DFT (PBEsol) run on w-BN in P63mc, No. 186 finished: computed band gap Eg = 4.97 eV; vs observed: BN (phase not stated): band gap = 6.4 eV (300 K, indirect)
GW (G0W0 from PBE) run on WSSe in Pm, -3.6% biaxial strain in the (001) plane finished: computed band gap Eg = 1.30 eV; vs observed: WSSe (P3m1): optical gap = 1.9 eV (film, 1 layer, 0 K, photoluminescence)
DFT-LDA run on ordered Cd0.25Zn0.75S0.25Se0.75 in R3m, No. 160 finished: computed band gap Eg = 1.10 eV
HSE03 run on InP2N3 in Cm, No. 8 finished: computed band gap Eg = 1.18 eV
HSE06@PBE run on MgCdZnS3 in P3m1, No. 156 finished: computed band gap Eg = 1.75 eV
DFT (r2SCAN) run on Si2CO6 in C2, No. 5 finished: computed band gap Eg = 6.68 eV
revPBE run on YSeH in P-6m2, No. 187, +1.5% equibiaxial strain in (0001) finished: computed band gap Eg = 1.41 eV
revTPSS run on Sn3PbGe4Si4 in Cm, No. 8, +1% [010] uniaxial strain, lateral dimensions fixed finished: computed band gap Eg = 0.00 eV
LDA (VWN) run on collapsed tetragonal CaFe2As2 in I4/mmm, -2.4% biaxial strain in the (110) plane, other dimensions held finished: computed band gap Eg = 0.00 eV
rev-vdW-DF2 run on Ti2CuAl in Cmmm, No. 65, +3.6% [100] uniaxial strain, lateral dimensions fixed finished: computed band gap Eg = 0.00 eV
DFT (PBEsol) run on Pd2CrNiO4 in P2/m, No. 10 finished: computed band gap Eg = 0.00 eV
HSE06@PBE run on vacancy-ordered double perovskite Cs2PtCl6, uniaxial [111] strain of +1% finished: computed band gap Eg = 3.42 eV; vs observed: unstrained Cs2PtCl6 (Fm-3m): optical gap = 2.16 eV (powder)
GLLB-SC run on Cd2SnMgO4 in Pmm2, +0.8% biaxial strain in the (001) plane finished: computed band gap Eg = 1.90 eV
DFT (PBE) run on Pd3Ag3Sn2 in R-3m, No. 166 finished: computed band gap Eg = 0.00 eV
DFT (r2SCAN) run on InAlBN3 in P3m1, No. 156 finished: computed band gap Eg = 1.43 eV
DFT (PBE) run on Ti3SeS5, ultrathin sheet finished: computed band gap Eg = 0.00 eV
vdW-DF run on Hf2TiSe6 in R-3, No. 148, uniaxial [11-20] strain of -1.2% finished: computed band gap Eg = 0.00 eV
HSE06@PBE run on In2GeHfO7 in Cm finished: computed band gap Eg = 4.14 eV
HSE06@PBE run on Sb2SeTe2 in R3m finished: computed band gap Eg = 0.23 eV; vs observed: Sb2SeTe2 (R-3m): band gap = 0.34 eV (296 K, optical transmission)
HSE06@PBE run on ordered LiTa0.5Nb0.5O3 in R3, No. 146, -1.5% equibiaxial strain in (0001) finished: computed band gap Eg = 5.47 eV
DFT (PBEsol) run on NaMgSb in P4/nmm, No. 129, -3.6% equibiaxial strain in (001) finished: computed band gap Eg = 0.86 eV
GW (G0W0 from PBE) run on ordered W0.5Mo0.5S2 in P-6m2, No. 187, at 4.5 GPa finished: computed band gap Eg = 1.02 eV; vs observed: W0.5Mo0.5S2 (alloy, P63/mmc) at ambient pressure: band gap = 1.4 eV (photoluminescence at ambient conditions)
DFT (PBE) run on TiYAl2O6 in P4/mmm, No. 123, at 20 GPa finished: computed band gap Eg = 0.00 eV
DFT (PBEsol) run on Ga2Al2PAs3 in Cm, +1% uniaxial strain along [100] finished: computed band gap Eg = 0.98 eV